F7 Ni1 Rb3 (P4/mbm, tetragonal); r2SCAN+U; formation energy per atom: -2.50 eV atom⁻¹
Au6 Ba2 Ge1 In1 (C2/m, monoclinic); r2SCAN; formation energy per atom: -0.52 eV atom⁻¹
Ru1 Y8 Zn2 (C2/m, monoclinic); r2SCAN; formation energy per atom: -0.22 eV atom⁻¹
CrF5 (P21); r2SCAN+U+rVV10; formation energy per atom: -2.28 eV atom⁻¹; vs experiment: CrF5 (Pbcm): formation enthalpy = -1244 kJ/mol (give or take 0.021, at 298 K, from gas-phase and heterogeneous equilibria)
Al1 Mg7 (Fm-3m, cubic); r2SCAN; formation energy per atom: 0.03 eV atom⁻¹
Br4 Sr1 Tl2 (C2/m, monoclinic); r2SCAN+rVV10; formation energy per atom: -1.54 eV atom⁻¹
C1 Co2 Ge1 Th1 (Cmcm, orthorhombic); r2SCAN; formation energy per atom: -0.38 eV atom⁻¹
Cu1 Mg2 Ni1 (Fm-3m, cubic); r2SCAN; formation energy per atom: -0.07 eV atom⁻¹
K2 Np1 Pd2 Se4 (C2/m, monoclinic); r2SCAN+rVV10; formation energy per atom: -1.13 eV atom⁻¹
Mo1 Se2 Te2 W1 (P3m1, trigonal); r2SCAN+rVV10; formation energy per atom: -0.41 eV atom⁻¹
Ta4Nb5Mo (P4/mmm); r2SCAN; formation energy per atom: -0.02 eV atom⁻¹
Li1 Pd2 Sn1 (Fm-3m, cubic); r2SCAN; formation energy per atom: -0.64 eV atom⁻¹
Pd6Ga2B (Fm-3m); r2SCAN; formation energy per atom: -0.45 eV atom⁻¹
Al5 Co4 Pd1 (P4/mmm, tetragonal); r2SCAN; formation energy per atom: -0.60 eV atom⁻¹
Ca5 Cr3 O12 (Pnma, orthorhombic); r2SCAN+U; formation energy per atom: -2.73 eV atom⁻¹
Na6 O5 Sn1 (I4mm, tetragonal); r2SCAN; formation energy per atom: -1.63 eV atom⁻¹
Mg1 Pd14 Ti1 (P4/mmm, tetragonal); r2SCAN; formation energy per atom: -0.31 eV atom⁻¹
Al1 Ba4 Sb4 (P4_2/nmc, tetragonal); r2SCAN+rVV10; formation energy per atom: -1.10 eV atom⁻¹
Mn1 Sb1 Te1 (P3m1, trigonal); r2SCAN+rVV10; formation energy per atom: -0.18 eV atom⁻¹
La8 Sb1 Sn5 (I-4, tetragonal); r2SCAN; formation energy per atom: -1.00 eV atom⁻¹
Pt6Cu5Al (Cmmm); r2SCAN; formation energy per atom: -0.38 eV atom⁻¹
O4 Pu1 Ra1 (Pbcm, orthorhombic); r2SCAN+U; formation energy per atom: -2.94 eV atom⁻¹
N1 Sr4 Zn1 (C2/m, monoclinic); r2SCAN+rVV10; formation energy per atom: -0.32 eV atom⁻¹
Al2 Au2 Pd3 (C2/m, monoclinic); r2SCAN; formation energy per atom: -0.56 eV atom⁻¹
Hf4GeC2Bi (P-6m2); r2SCAN; formation energy per atom: -0.76 eV atom⁻¹
Pu2C3-type Th2C3; r2SCAN; formation energy per atom: -0.38 eV atom⁻¹
In1 K1 Se2 (C2/c, monoclinic); r2SCAN+rVV10; formation energy per atom: -1.10 eV atom⁻¹
As1 Ba2 Ge2 In2 (C2/m, monoclinic); r2SCAN; formation energy per atom: -0.60 eV atom⁻¹
Ag1 Br4 Cr1 (P2/m, monoclinic); r2SCAN+U+rVV10; formation energy per atom: -0.76 eV atom⁻¹
C16H13ClINO (P-1, triclinic); r2SCAN+rVV10; formation energy per atom: -0.05 eV atom⁻¹
Mn1 Mo8 Nb2 (C2/m, monoclinic); r2SCAN; formation energy per atom: 0.00 eV atom⁻¹
C4H10Cl2NOP (P21/c); r2SCAN+rVV10; formation energy per atom: -0.47 eV atom⁻¹